crystal	symmetry	case	functional	remark	result	experiment
Ga5AlN2P4	Cm	neutral N vacancy (site 1 of 2), 36-atom cell, from the pure elements	r2SCAN+SOC	doubtful: it includes the strain energy of another functional's geometry	formation energy 2.30 eV	-
Y4Al4O11	Pm	neutral Al interstitial, 38-atom cell, from the pure elements	DFT (PBEsol)	-	formation energy 7.34 eV	-
Ti5In2Bi	I4/mmm	Cd substituting for In, 1 in 8	DFT (PBEsol)	-	density of states within about 0.4 eV of the Fermi level 1.023 states/eV per atom	-
Hg2Mg2BeSe3Te2	Cm, no. 8	-	DFT (PBEsol)	-	shear modulus (Hill average) 16.41 GPa; Young's modulus (Hill average) 44.13 GPa; highest zone-centre vibration of the computed cell 482.3 cm⁻¹; median energy of the optical transitions 4.121 eV; energy of mixing from Hg2Be3Se3Te2 and Hg2Mg3Se3Te2 in the Cm structure 24.85 meV/atom; Poisson's ratio (Hill average) 0.345	-
BaZn2Al (11-20) surface	R-3m, no. 166	6.6 Å film	r2SCAN meta-GGA	-	mean distance to the nearest neighbour 2.783 Å; distance between the film's outermost nuclei 4.930 Å; shortest distance between two atoms 2.568 Å	-
K2BeO2 (010) surface	P2_1/c, no. 14	11.5 Å film	DFT (PBEsol)	-	mean distance to the nearest neighbour 1.937 Å; distance between the film's outermost nuclei 10.28 Å; shortest distance between two atoms 1.483 Å	-
NiGeO3 (11-20) surface	R-3, no. 148	4.9 Å film	HSE03	-	magnetic moment 0.40 μB/atom	-
Ti7Al6	R-3m, no. 166	neutral Ti vacancy defect (16-fold site), 52-atom cell	r2SCAN meta-GGA	-	density of states within about 0.4 eV of the Fermi level 0.753 states/eV per atom	-
Ca6Zn5Sn	Immm, no. 71	neutral Ca vacancy defect (next to 6 Ca, 2 Sn and 6 Zn), 24-atom cell, from the pure elements	DFT-LDA	doubtful: it includes the strain energy of another functional's geometry	formation energy 1.93 eV	-
BaPd2AsSb	Fmmm, no. 69	-	PET-OMat-S (machine-learned potential)	-	volume 23.5 Å³/atom	-
HfZr3	Pmm2, no. 25	neutral Zr vacancy defect (site 3 of 3), 32-atom cell, Hf-rich	r2SCAN meta-GGA	-	formation energy 2.49 eV	-
SnSi5C6	Pmm2	Ga substituting for Sn, 1 in 6	DFT-LDA	doubtful: it includes the strain energy of another functional's geometry	substitution energy -0.54 eV	-
Pt3Ag2 (10-11) surface	R-3m, no. 166	4.8 Å film	r2SCAN meta-GGA	-	surface energy 1.67 J/m2	-
SrLa2	P-3m1	(10-10) surface, 9.8 Å film	r2SCAN+SOC	doubtful: it includes the strain energy of another functional's geometry	surface energy 0.65 J/m2	-
LiO	Pnma	(001) surface, 6.2 Å film	HISS	-	calculated band gap 4.71 eV	bulk LiO (P63/mmc): optical gap = 3.0 eV (powder, 295 K, UV/Vis diffuse reflectance)
Y3GeTe2	P-3m1, no. 164	neutral B interstitial, 24-atom cell	DFT (PBEsol)	-	density of states within about 0.4 eV of the Fermi level 0.374 states/eV per atom	-
PtIn5	Fmmm, no. 69	Sn at the In position (site 2 of 3), 1 in 20	r2SCAN meta-GGA	-	density of states within about 0.4 eV of the Fermi level 0.258 states/eV per atom	-
Sc3Ga4Ge2 (10-10) surface	P-62m, no. 189	17.8 Å film	HSE06 hybrid DFT	doubtful: it includes the strain energy of another functional's geometry	surface energy 0.95 J/m2	-
InGa6P7	R3m, no. 160	Al at the Ga position (site 1 of 6), 1 in 18	HSE06 hybrid DFT	doubtful: it includes the strain energy of another functional's geometry	substitution energy -0.44 eV	-
LiNiH3	Pm-3m, no. 221	F at the H position, 1 in 24	PBEsol+DMFT	-	largest lasting moment of a d shell in the paramagnet 0.065 μB; largest instantaneous moment of a d shell 0.982 μB	-
Fe2Ir	C2/m, no. 12	-	HSE06 hybrid DFT	-	calculated band gap 0.00 eV	-
ZnAl5S8	F-43m, no. 216	P at the S position (next to 3 Al and 1 Zn), 1 in 32	DFT-LDA	-	density of states within about 0.4 eV of the Fermi level 0.146 states/eV per atom	-
VFe2Pt2	C2/m, no. 12	-	DFT (PBEsol)	doubtful	formation energy -0.28 eV/atom	-
TiVO4	Pmma	(110) surface, 5.3 Å film	DFT (PBEsol)	-	mean distance to the nearest neighbour 1.776 Å; distance between the film's outermost nuclei 4.497 Å; shortest distance between two atoms 1.693 Å	-